With r2SCAN+rVV10, we obtain for Rb2SiP2 (Ibam, orthorhombic) a computed band gap of 1.49 eV.
Calculations on Sr-åkermanite (Sr2MgSi2O7) (P-421m) with HSE06 yield a computed band gap of 6.33 eV. As measured, Sr2MgSi2O7 (P-421m) has an optical gap of 7.0 eV (roughly, between 10 K and room temperature, from the excitation spectra of Eu²⁺).
Calculations on GaSiO3 (P-31m, trigonal) with r2SCANh yield a computed band gap of 5.46 eV.
With HSE06, we obtain for Dy2Se2S (Pnma, orthorhombic) (remark: 4f levels left out) a computed band gap of 1.11 eV.
With r2SCANh, we obtain for CaC2-type barium peroxide a computed band gap of 3.50 eV.
Calculations on La4AuTe3 (Cmmm) with r2SCAN yield a computed band gap of 0.00 eV.
With HSE06, we obtain for Rb2Zn5As4 (Cmcm, orthorhombic) a computed band gap of 1.00 eV.
With r2SCANh, we obtain for scheelite-type zirconium germanate a computed band gap of 5.59 eV.